Calculated properties

[LDA] hexagonal HfN (space group P63/mmc, No. 194): volume = 11 Å³ per atom [lab value: HfN (Fm-3m): volume 11.53 Å³/atom (diffraction)]
[AM05] cubic LaFeO3 (space group Pm-3m, No. 221): volume = 11 Å³ per atom [lab value: LaFeO3 (Pnma): volume 12.10 Å³/atom (50 K, diffraction)]
[GGA-PBEsol] hexagonal BaY2Zr (space group P-6m2, No. 187), +0.5% [1-100] uniaxial strain: volume = 32 Å³ per atom
[rev-vdW-DF2] orthorhombic HfZrTiN3 (space group Imm2, No. 44), -1.5% (001) biaxial strain: volume = 11 Å³ per atom